Simulation summary

According to SCAN+rVV10, BiTeO₃I (P2₁/c) (remark: doubtful: it includes the strain energy of another functional's geometry) has an E_f of -1.14 eV/atom.
According to optPBE-vdW, a neutral Nᵢ center in skutterudite Fe₄CeAs₁₂ (34-atom cell, from the pure elements) (remark: doubtful: it includes the strain energy of another functional's geometry) has an E_f of 2.71 eV.
According to HISS, cadmium iodide (CdI₂) (P3̄m1) has a calculated widest band gap in the vicinity of the Fermi level of 3.577 eV and a calculated E_LUMO − E_HOMO of 3.577 eV. When CdI2 (P63mc) is measured, the band gap is 3.2 eV (an indirect gap, at an unstated temperature, by optical absorption, on a single crystal).
According to hybrid DFT (HSE06), the (0001) facet of In₃Ir₂ (P3̄m1) (11.0 Å film) has an electron work function of 4.38 eV.
According to DFT (r2SCAN), a Sb_Si center (site 1 of 2) in Ti₂SiMoC₄ (P3m1) (1 in 6) has a lattice parameter a of 3.248 Å, a c-axis length of 21.93 Å, a mean distance between the dopant and its 4 nearest neighbours of 2.167 Å and a lattice volume change on a per-atom basis of 1.609 %.
According to optB88-vdW, GaInSTe (R3m) (remark: doubtful: it includes the strain energy of another functional's geometry) has an E_f of -0.47 eV/atom.
At the DFT (PBEsol) level, a W_Ir center in Cu3Au-type Ir₃Ti (4.17% W) shows a lattice parameter a of 3.842 Å, a mean distance between the dopant and its 12 nearest neighbours of 2.734 Å and a lattice volume change on a per-atom basis of 0.692 %.
At the rev-vdW-DF2 level, a neutral Pd_Ag center in Ga₂AgPd₂Sc (P3̄m1) (36-atom cell) shows a near-Fermi-level density of states (DOS, window half-width ≈ 0.4 eV) of 0.457 states/eV per atom.
According to DFT-LDA, a Ga_Zn center (site 1 of 2) in Zn₂HgMgTe₄ (I4̄) (1 in 8) (remark: doubtful) has a total magnetic moment per cell of 0.037 μB and a max. atomic spin moment ms of 0.006 μB.
At the DFT (r2SCAN) level, the (001) facet of Zn₂YGe₂ (Cmcm) (7.9 Å film) shows an electron work function of 4.02 eV.
At the DFT (r2SCAN) level, the (010) facet of molybdenum diarsenide (MoAs₂) (C2/m) (8.2 Å film) shows a calculated bandgap energy of 0.00 eV. As measured, bulk MoAs2 (C2/m) has a band gap of 0 eV (a metal, no gap).
At the MACE-MPA-0 (machine-learned potential) level, Pb₄Sr₄SiGe₃ (Pm) shows a transverse acoustic velocity vT in polycrystalline form of 1.270 km/s and a Debye temperature ΘD from the average sound velocity of 137.8 K.
According to PET-OMat-S (machine-learned potential), IrW₃ (Pm3̄n) has a V/N of 15.8 Å3/atom.
At the DFT (r2SCAN) level, a Ru_Si center in magnesium orthosilicate (Mg₂SiO₄) (Cmc2₁) (1 in 6) shows a total magnetic moment per cell of 2 μB.
At the HSE12 level, CoI₃ (C2/m) shows a calculated direct gap Eg,dir of 2.010 eV.
According to optB88-vdW, GaAlCuAgSe₄ (Pm) (remark: doubtful: it includes the strain energy of another functional's geometry) has an E_f of -0.52 eV/atom.
According to r2SCAN+SOC, a neutral V_Te center (site 5 of 5) in Ge₃Sb₂SeTe₅ (Cm) (33-atom cell) has a near-Fermi-level density of states (DOS, window half-width ≈ 0.4 eV) of 0.366 states/eV per atom.
At the DFT (r2SCAN) level, a Pb_Sb center in FeZr₅Sb₃ (P6₃/mcm) (1 in 12) (remark: doubtful) shows a substitution energy of 1.01 eV.
According to DFT (PBEsol), the (112̄0) facet of Y₂CF₂ (P3̄m1) (5.4 Å film) has a CBM depth below vacuum of 2.49 eV.
At the vdW-DF2 level, a Sn_Sb center in Ba₂SbTe₅ (I4mm) (1 in 4) (remark: doubtful) shows a substitution energy of -0.27 eV.
According to optB88-vdW, a Ge_P center (site 3 of 3) in B₅P₃AsSb (R3m) (1 in 12) (remark: doubtful: it includes the strain energy of another functional's geometry) has a substitution energy of 1.53 eV.
At the DFT (r2SCAN) level, a neutral V_Sb center (site 2 of 2) in In₅AsSb₄ (C2/m) (30-atom cell, from the pure elements) (remark: doubtful: it includes the strain energy of another functional's geometry) shows an E_f of 0.55 eV.
According to hybrid DFT (HSE06), Ga₂Pd₂ScY (P3̄m1) has a calculated bandgap energy of 0.00 eV.
At the DFT (r2SCAN) level, a Cr_Mn center in NiMnSrAs₂ (I4̄m2) (1 in 5) shows a near-Fermi-level density of states (DOS, window half-width ≈ 0.4 eV) of 0.502 states/eV per atom, a spin polarization around the Fermi energy of 57.57 %, a total magnetic moment per cell of 14.2 μB and a max. atomic spin moment ms of 3.636 μB.
At the DFT (r2SCAN) level, MgCa₄Te₃S₂ (Imm2) shows a CBM effective mass of 0.47 m0.
At the DFT (PBEsol) level, a neutral V_Ta center (next to 12 Fe, 1 Mg and 3 Ta) in Fe₈Ta₃Mg (P3m1) (36-atom cell, from the pure elements) (remark: doubtful: the cells may be in different spin or electronic states, so their differences needn't come from the stated change) shows an E_f of 3.52 eV.
According to PET-MAD-S 1.6+D3(BJ) (machine-learned potential), the (101̄0) facet of IrNaS₂ (P3̄m1) (9.4 Å film) has a surface energy γ of 1.17 J m-2.
According to r2SCAN+SOC, the (10-10) surface of Ca2PdAl3 (P63/mmc) (4.8 Å film) (remark: doubtful: it includes the strain energy of another functional's geometry) has a surface energy γ of 0.91 J m-2.
At the DFT-LDA level, the (10-10) surface of Ba2Ca7 (P-31m) (11.9 Å film) shows a near-Fermi-level density of states (DOS, window half-width ≈ 0.2 eV) of 1.669 states/eV per atom.
According to SevenNet-l3i5 (machine-learned potential), In₂ZnPdPt₂Hf₃ (Amm2) has an isotropic shear modulus μ (Hill approximation) of 26.62 GPa, a Hill Young's modulus EH of 74.95 GPa, a ν (Hill average) of 0.408, a longitudinal wave speed cL in a polycrystal of 3.617 km/s, a transverse acoustic velocity vT in polycrystalline form of 1.427 km/s and a Debye temperature ΘD from the average sound velocity of 181.3 K.
At the hybrid DFT (HSE06) level, the (11-20) surface of Sn2Ge3C (P3m1) (3.9 Å film) (remark: doubtful: this k-mesh is coarse for a metal) shows a CBM depth below vacuum of 4.02 eV.
According to DFT (r2SCAN), Bi₄Hf₄Cd₃Mg (Amm2) has a near-Fermi-level density of states (DOS, window half-width ≈ 0.4 eV) of 0.444 states/eV per atom and a MgHfBi–CdHfBi mixing energy (I4/mmm endmembers as reference) of 2.623 meV atom⁻¹.